Calculated properties

FeLuBr (P3̄m1)
functional: r2SCAN+rVV10
volume per atom: 22 A^3/atom

Ir₅WNb₄ (P4/mmm)
functional: r2SCAN
volume per atom: 16 A^3/atom

Ni₅LaSi₃ (Cmcm)
functional: r2SCAN
volume per atom: 14 A^3/atom

SrK₂CsCl₅ (Immm)
functional: r2SCAN+rVV10
volume per atom: 35 A^3/atom

AlNi₂ (Pnma)
functional: r2SCAN
volume per atom: 11 A^3/atom

Sc₆PoO₁₂ (R3̄)
functional: r2SCAN
volume per atom: 12 A^3/atom

CoZnMg₆O₈ (P4/mmm)
functional: r2SCAN+U
volume per atom: 9 A^3/atom

Pt3Sb2 (Ibam)
functional: r2SCAN
volume per atom: 19 A^3/atom

In₈Cu₄Ca (I4/mmm)
functional: r2SCAN
volume per atom: 20 A^3/atom

Zn₃Y₂ (Cmcm)
functional: r2SCAN
volume per atom: 21 A^3/atom

LaGa2 (P6/mmm)
functional: r2SCAN
volume per atom: 24 A^3/atom
experiment: volume 23.79 Å³/atom (diffraction)

ZnNi₂La₂ (P4/mbm)
functional: r2SCAN
volume per atom: 21 A^3/atom

C₁₄H₁₈O₆ (P1̄)
functional: r2SCAN+rVV10
volume per atom: 8 A^3/atom
experiment: volume 8.98 Å³/atom (296 K, diffraction)

BaMg4AgZn2 (R-3m)
functional: r2SCAN
volume per atom: 24 A^3/atom

Sc5Mg4Ni (P4/mmm)
functional: r2SCAN
volume per atom: 22 A^3/atom

Nb₂Cr₃Fe₃Li₄O₁₆ (Cm)
functional: r2SCAN+U
volume per atom: 10 A^3/atom

V₃C₂ (P2₁/m)
functional: r2SCAN
volume per atom: 10 A^3/atom

manganese thiogallate (P4̄2m)
functional: r2SCAN
volume per atom: 22 A^3/atom
experiment: MnGa2S4 (C2/c): volume 20.77 Å³/atom (diffraction)

Nb2PtBe2 (P4/mbm)
functional: r2SCAN
volume per atom: 13 A^3/atom

Ni2Co3S8 (P63mc)
functional: r2SCAN
volume per atom: 15 A^3/atom

C₁₄H₂₈Co₃N₆O₂₀P₄ (P1̄)
functional: r2SCAN+rVV10
volume per atom: 9 A^3/atom

NiPtZnIn (F-43m)
functional: r2SCAN
volume per atom: 15 A^3/atom

ScTm₃Na₄Te₈ (R3̄m)
functional: r2SCAN+rVV10
volume per atom: 30 A^3/atom

GaCu₂CaGe (Imm2)
functional: r2SCAN
volume per atom: 17 A^3/atom

Al₂Ni₃Si (Cmmm)
functional: r2SCAN
volume per atom: 11 A^3/atom

potassium tetraselenoantimonate (R3c)
functional: r2SCAN+rVV10
volume per atom: 31 A^3/atom
experiment: volume 31.74 Å³/atom (diffraction)

Ta₄MnSe₈ (F4̄3m)
functional: r2SCAN
volume per atom: 22 A^3/atom

InMgSc₂N (P4/mmm)
functional: r2SCAN
volume per atom: 17 A^3/atom

PdNiNb (Cmcm)
functional: r2SCAN
volume per atom: 14 A^3/atom

Ga₂PdSrGe (Imm2)
functional: r2SCAN
volume per atom: 20 A^3/atom

Mg₅GeBr₁₂ (C2/m)
functional: r2SCAN+rVV10
volume per atom: 27 A^3/atom

Sb₁₆Se₃ (R3̄m)
functional: r2SCAN+rVV10
volume per atom: 30 A^3/atom